DFT results

compound; space group; system; expt.; theory; remark; result
NbIr; P4/mmm, No. 123; -; -; PBEsol; -; "elastic stiffness constant C13 205.9 GPa; elastic stiffness constant C33 471.6 GPa; elastic stiffness constant C44 147.6 GPa; ħω_p (directional average) 7.934 eV; Drude ħω_p (ab-plane component) 7.984 eV; Drude plasma energy ħω_p along the c axis 7.832 eV"
HfZrBSi; P4/mmm, No. 123; on the lattice of HfZrCSi; -; r2SCAN; -; "density of states within about 0.2 eV of the Fermi energy 0.353 states/eV per atom; average v_F 7.444 10⁵ m/s"
NaCl-type LiH; -; -; highest zone-centre phonon = 592.4 cm⁻¹; PBEsol; without LO-TO splitting; highest-frequency Γ mode without LO–TO splitting 622 cm^-1
LiAlSi; F-43m, No. 216; at 7.5 GPa; LiAlSi (F-43m) at ambient pressure: volume = 17.38 Å³/atom (diffraction); rSCAN; -; volume per atom 15.7 Å^3/atom
rhombohedral BaTiO3; R3m; +1.5% biaxial strain in the (0001) plane; unstrained BaTiO3 (R3m): volume = 12.84 Å³/atom (diffraction); PET-OMAD-S+D3(BJ) (machine-learned potential); -; volume per atom 12.7 Å^3/atom
NbO; Pm-3m, No. 221; at 6 GPa; -; PET-OMAD-S (machine-learned potential); -; bulk elastic modulus 265 GPa
B2AsSb; R3m, No. 160; -0.75% uniaxial strain along [0001]; -; PBEsol on HSE06 bands with spin–orbit coupling; -; "direction-averaged μ_e at 300 K 628.7 cm²/Vs; electron mobility along the stress direction at 300 K 581.8 cm²/Vs; average μ_e perpendicular to the stress direction at T = 300 K 652.1 cm²/Vs; μ_p at 300 K (isotropic average) 2917 cm²/Vs; μ_p (∥ stress, 300 K) 1189 cm²/Vs; 300 K mobility of holes averaged over directions perpendicular to the stress 3782 cm²/Vs"
anti-CdI2-type Ag2F; -; +2% uniaxial strain along [1-100], other dimensions held; -; PBE; -; density of states within about 0.2 eV of the Fermi energy 0.123 states/eV per atom
InAl2PAs2; P3m1; -0.75% uniaxial strain along [1-100]; -; HSE06@PBE; -; calculated bandgap energy 1.49 eV
AlSb; -; at 6 GPa; "AlSb (F-43m) at ambient pressure: shear modulus = 31.9 GPa, C11 = 87.65 GPa, C44 = 41.6 GPa (300 K), Poisson's ratio = 0.268 (isotropic average of measured elastic constants); AlSb (cubic ZnS structure, F-43m) at ambient pressure: C12 = 44.3 GPa; AlSb (zincblende, F-43m) at ambient pressure: Young's modulus = 79.4 GPa (isotropic polycrystal average)"; PET-OMAD-S (machine-learned potential); -; "G_VRH 26.80 GPa; E_VRH 72.10 GPa; elastic stiffness constant C11 99.88 GPa; elastic stiffness constant C12 66.37 GPa; elastic stiffness constant C44 36.73 GPa; Voigt-Reuss-Hill Poisson ratio ν_VRH 0.345"
Cu; -; -; density = 8.933 g/cm³ (polycrystal, drawn wire), a = 3.61 Å (fcc, 298 K); PBEsol; -; "crystal density 9.372 g/cm³; average distance from each atom to its closest neighbor 2.516 angstrom; a-axis length 3.558 angstrom; mean distance d_avg of the 12 nearest atoms from the Cu site 2.516 angstrom"
δ-Al3Ni2; P-3m1; +3% uniaxial strain along [0001]; -; WC; -; density of states within about 0.2 eV of the Fermi energy 0.262 states/eV per atom